Computed values

BaNiSnGe2 (I4mm, tetragonal) | DFT (PBEsol) | E_form -0.50 eV atom⁻¹
NaLi2SbBr6 (R-3, rhombohedral) | DFT (PBEsol) | electron effective mass m* 0.74 mₑ
Cu2InAlS4 (I-42m) | AM05 | volume per atom 19.4 Å³ per atom
TaNO (C2/m), -2.4% biaxial strain in the (001) plane, other dimensions held | DFT (PBEsol) (remark: without LO-TO splitting) | ω_max(Γ) 1021 cm⁻¹ [lab value: unstrained TaNO (P21/c): highest zone-centre phonon 835 cm⁻¹ (powder, Raman at ambient conditions)]
RuAu3 (Pm-3m, cubic) | r²SCAN+rVV10 | volume per atom 16.3 Å³ per atom
RbZnSb (P63/mmc) | DFT-LDA (remark: doubtful: it includes the strain energy of another functional's geometry) | E_form -0.37 eV atom⁻¹
Hf2Zn (I4/mmm, tetragonal) | DFT (PBEsol) | in-plane ρ0 × λ (⊥ c) 10.35 10⁻¹⁶ Ω m² | (ρλ)_c 18.43 10⁻¹⁶ Ω m²
KAsTe2 (R3m) | HSE06 hybrid DFT | computed minimum direct band gap 1.690 eV
AlGa3SiO8 (Cm, monoclinic) | DFT (PBEsol) (remark: doubtful) | orientationally averaged effective hole mass (harmonic average) 3.740 mₑ
SnSi2Ge2O9 (C2, monoclinic) | r2SCAN meta-GGA | computed Eg 3.92 eV
Ta6C5 (C2/m, monoclinic) | r²SCAN+SOC | density of states N(E) averaged over approximately EF ± 0.4 eV 0.310 states/eV per atom
TlSb2O4Br (P4/mmm) | TASK | computed minimum direct band gap 2.592 eV